Computed values

Formula  Space group  System  Method  Volume [Å³ per atom]  experimental value
ZnO  F-43m, cubic  -  DFT (PBE)  12.3  ZnO (P63mc): volume = 11.90 Å³/atom (293 K, diffraction)
GeSiC2  R3m, rhombohedral  (0001) plane strained biaxially by +3%  optB88-vdW  12.6  -
Nb3W3Al2  R32, rhombohedral  -  DFT (PBE)  16.5  -
Cs2RbBiCl6  Fm-3m, cubic  -  DFT (r2SCAN)  38.5  -
KAg3Br4  Pm-3m, cubic  -  DFT (PBEsol)  25.1  -
HfZrGeSi  P4/mmm, tetragonal  -  AM05  19.2  -
half-Heusler ScPdSb  -  at 6 gigapascals  DFT (LDA)  19.3  -
2H-SiC  P63mc, hexagonal  at 5 gigapascals  MEAM (force field)  10.1  SiC (P63mc) at ambient pressure: volume = 10.34 Å³/atom (diffraction)